{"formula": "AuSeF7", "sg": "P1", "xc": "r²SCAN+D4", "magnetic moment per atom [Bohr magnetons per atom]": 0.00}
{"formula": "distorted inverse spinel VCuLiO4", "xc": "r²SCAN+U", "magnetic moment per atom [Bohr magnetons per atom]": 0.00, "observed": "saturation moment per atom = 0.1643 μB (single crystal, in a saturating field, along c, 1.3 K, pulsed-field magnetisation)"}
{"formula": "Y3NiSi3 (yttrium nickel silicide)", "sg": "Imm2", "xc": "r²SCAN", "magnetic moment per atom [Bohr magnetons per atom]": 0.11}
{"formula": "Na2Nb4O11", "sg": "R-3c", "xc": "HSE06", "magnetic moment per atom [Bohr magnetons per atom]": 0.00}
{"formula": "NaSc2InS4", "sg": "R-3m", "xc": "r²SCAN+rVV10", "magnetic moment per atom [Bohr magnetons per atom]": 0.00}
{"formula": "CaNi5As3 (calcium nickel arsenide)", "sg": "Cmcm", "xc": "r²SCAN", "magnetic moment per atom [Bohr magnetons per atom]": 0.00}
{"formula": "CaCu5-type Co5La", "sg": "P6/mmm", "xc": "PBE", "magnetic moment per atom [Bohr magnetons per atom]": 1.16, "observed": "saturation moment per atom = 1.41 μB (4.2 K, magnetization)"}
{"formula": "Ti-Mn-Ir-Al compound TiMnIr4Al2", "sg": "P4/mmm", "xc": "r²SCAN+rVV10", "magnetic moment per atom [Bohr magnetons per atom]": 0.62}
{"formula": "Li-Th-Ir-Sn compound LiThIrSn", "sg": "F-43m", "xc": "r²SCAN", "magnetic moment per atom [Bohr magnetons per atom]": 0.00}
{"formula": "Cs3BiO4 (cesium bismuth oxide)", "sg": "I-42m", "xc": "r²SCAN+rVV10", "magnetic moment per atom [Bohr magnetons per atom]": 0.00}
{"formula": "K4CrAgAs2 (potassium chromium silver arsenide)", "sg": "Pmma", "xc": "r²SCAN+rVV10", "magnetic moment per atom [Bohr magnetons per atom]": 0.00}
{"formula": "TlBCl4", "sg": "P-1", "xc": "r²SCAN+rVV10", "magnetic moment per atom [Bohr magnetons per atom]": 0.00}
{"formula": "Zr2Fe3Sn", "sg": "R-3m", "xc": "PBE", "magnetic moment per atom [Bohr magnetons per atom]": 0.71}
{"formula": "H2SiB2O4", "sg": "I-42d", "xc": "PBE", "magnetic moment per atom [Bohr magnetons per atom]": 0.00}
{"formula": "Ra2LaPaO6 (radium lanthanum protactinium oxide)", "sg": "Fm-3m", "xc": "HSE06", "magnetic moment per atom [Bohr magnetons per atom]": 0.00}
{"formula": "Fe4NiAl8", "sg": "R-3m", "xc": "r²SCAN", "magnetic moment per atom [Bohr magnetons per atom]": 0.00}